{"formula": "ordered Sn₀.₄Si₀.₁Ge₀.₅", "sg": "Imm2, orthorhombic", "xc": "GFN1-xTB (tight binding)", "average volume per atom [Å3/atom]": 27}
{"formula": "Hf₄PtPd", "sg": "P4/mmm, tetragonal", "case": "uniaxially strained by +2.4% along [001]", "xc": "rev-vdW-DF2", "average volume per atom [Å3/atom]": 19}
{"formula": "V₃Ni₂", "sg": "I4/mmm, tetragonal", "case": "uniaxially strained by +1% along [001]", "xc": "r²SCAN+rVV10", "average volume per atom [Å3/atom]": 12}
{"formula": "Pt₃Au₂Cu", "sg": "P-3m1, trigonal", "xc": "HSEsol", "average volume per atom [Å3/atom]": 15}
{"formula": "Cd₄Zn₃S₅Te₂", "sg": "R3m, rhombohedral", "xc": "Stillinger-Weber (force field)", "average volume per atom [Å3/atom]": 25}
{"formula": "Cs2SrH4", "sg": "I4/mmm", "xc": "PBEsol+SOC", "average volume per atom [Å3/atom]": 25}
{"formula": "C40 CrSi2", "sg": "P6222", "case": "-0.5% biaxial strain in the (0001) plane", "experimental value": "unstrained CrSi2 (P6422): volume = 12.02 Å³/atom (diffraction)", "xc": "PET-OMat-S (machine-learned potential)", "average volume per atom [Å3/atom]": 12}
{"formula": "Ta4AlGe", "sg": "I422", "xc": "PBEsol", "average volume per atom [Å3/atom]": 17}
{"formula": "LuTi2Ga4", "sg": "I4/mmm", "case": "+2.4% uniaxial strain along [001]", "xc": "PET-OMAD-S (machine-learned potential)", "average volume per atom [Å3/atom]": 17}
{"formula": "VNbCSn", "sg": "P-3m1", "xc": "PET-MAD-S 1.6 (machine-learned potential)", "average volume per atom [Å3/atom]": 15}
{"formula": "IrNi₂Cu", "sg": "P4/mmm, tetragonal", "xc": "r²SCAN", "average volume per atom [Å3/atom]": 12}
{"formula": "Li5HF4", "sg": "R-3m", "case": "+3% biaxial strain in the (0001) plane", "xc": "r²SCAN+rVV10", "average volume per atom [Å3/atom]": 8}